DFT (PBE) run on PdNiTl [Pnma] finished: largest spin moment on one atom = 0.000 μB
PBEsol+U run on CaMnF4 [I4/mcm], +1.2% biaxial strain in the (001) plane finished: largest spin moment on one atom = 4.737 μB
DFT (r2SCAN) run on TlMnRbF₆ [Imma] finished: largest spin moment on one atom = 4.520 μB
DFT (PBEsol) run on Cu₄Ni₃ [C2/m], +0.5% uniaxial strain along [010] finished: largest spin moment on one atom = 0.116 μB, energy relative to the unstrained cell = 0.121 meV/atom, uniaxial stress, positive in tension = 0.984 GPa
DFT (PBE) run on MnBr₂ (manganese dibromide), 2D form, +1% biaxial strain in its plane finished: largest spin moment on one atom = 4.447 μB, energy relative to the unstrained cell = 1.097 meV/atom, mean in-plane stress, positive in tension = 0.394 N/m
DFT (PBEsol) run on rutile nickel difluoride, +1.6% uniaxial strain along [110] finished: largest spin moment on one atom = 1.615 μB, energy relative to the unstrained cell = 1.293 meV/atom, uniaxial stress, positive in tension = 2.826 GPa [observed: unstrained NiF2 (rutile, P42/mnm): ordered moment 1.99 μB (powder, for Ni, neutron diffraction)]
DFT (r2SCAN) run on CdVO3 [Pnma] finished: largest spin moment on one atom = 1.020 μB
DFT (PBE) run on MnLiCs₂C₆N₆ [Fm3̄m], -3% uniaxial strain along [110] finished: largest spin moment on one atom = 1.796 μB, energy relative to the unstrained cell = -0.637 meV/atom, uniaxial stress, positive in tension = -0.280 GPa
PBE+U run on NaCrO₂ (sodium chromite) [C2/m], +1.5% biaxial strain in the (001) plane finished: largest spin moment on one atom = 2.820 μB
PBE+U run on BiCo₂AgO₄ [P4/nmm] finished: largest spin moment on one atom = 2.630 μB
PBE+U run on HfTi2VO8 [Cm], -1.5% biaxial strain in the (001) plane finished: largest spin moment on one atom = 1.018 μB
DFT (PBE) run on MgNi2O4 [Fddd], on the lattice of MgMn2O4 finished: largest spin moment on one atom = 0.715 μB
DFT (PBEsol) run on CoF₂ (cobalt difluoride) [P4₂/mnm] finished: largest spin moment on one atom = 2.559 μB [observed: ordered moment 2.57 μB (for Co, at a low temperature)]
DFT (PBE) run on MnSr₂Ge₃ [Pnnm] finished: largest spin moment on one atom = 3.710 μB
DFT (PBEsol) run on ZnMn₂O₄ (zinc manganite) [I4₁/amd], +2.4% uniaxial strain along [001] (remark: not the ground state) finished: largest spin moment on one atom = 3.614 μB, energy relative to the unstrained cell = 1.968 meV/atom, uniaxial stress, positive in tension = 2.631 GPa
DFT (PBE) run on ordered Hf₀.₅Ti₀.₅VO₄ [Pm], +2.4% biaxial strain in the (010) plane, other dimensions held finished: largest spin moment on one atom = 1.032 μB
PBE+U run on V₂Rb₂O₅F₂ [C2/c] finished: largest spin moment on one atom = 0.000 μB
PW91 run on ordered MnSe₀.₅Te₀.₅ [P6̄m2] finished: largest spin moment on one atom = 3.894 μB
PBE+U run on EuGaBi4 [Pnma] finished: largest spin moment on one atom = 6.760 μB
PBE+U run on Fe2CrMoO8 [C2/m] finished: largest spin moment on one atom = 3.750 μB
PBE+U run on GdYFe2O6 [Pmc21] finished: largest spin moment on one atom = 6.840 μB
DFT (PBEsol) run on VCsBr₃ [P6₃/mmc], +3% biaxial strain in the (0001) plane, other dimensions held finished: largest spin moment on one atom = 2.487 μB, energy relative to the unstrained cell = 5.171 meV/atom, mean in-plane stress, positive in tension = 0.871 GPa [observed: unstrained VCsBr3 (CsNiCl3 type, P63/mmc): ordered moment 1.8 μB (for V, extrapolated to 0 K, neutron diffraction)]
DFT (PBEsol) run on MnTiSr₂O₆ [P4/mmm], -0.8% biaxial strain in the (001) plane (remark: not the ground state) finished: largest spin moment on one atom = 2.558 μB, energy relative to the unstrained cell = 1.868 meV/atom, mean in-plane stress, positive in tension = -3.213 GPa
DFT (r2SCAN) run on MnPtLi₂F₇ [Imma] finished: largest spin moment on one atom = 4.590 μB
DFT (PBE) run on Mn₂SbCl [P6̄m2] finished: largest spin moment on one atom = 4.008 μB
DFT-LDA run on BiMnRb [P4/nmm] finished: largest spin moment on one atom = 4.045 μB [observed: ordered moment 4.24 μB (powder, for Mn, 4.2 K, neutron diffraction)]
DFT (r2SCAN) run on Al₂V₂CaO₇ [C2/c] finished: largest spin moment on one atom = 1.800 μB
PW91 run on ZnCd₂CuO₄ [Amm2] finished: largest spin moment on one atom = 0.574 μB
DFT (PBEsol) run on Ru₂LaNaO₆ [P4/mmm] (remark: doubtful) finished: largest spin moment on one atom = 0.217 μB
DFT-LDA run on Mn₃SSe₂ [C2/m] finished: largest spin moment on one atom = 3.891 μB
DFT (r2SCAN) run on La3CrO6 [Cmc21] finished: largest spin moment on one atom = 2.730 μB
hybrid DFT (HSE06) run on CrOCl (chromium(III) oxychloride) [P2/c] finished: largest spin moment on one atom = 2.890 μB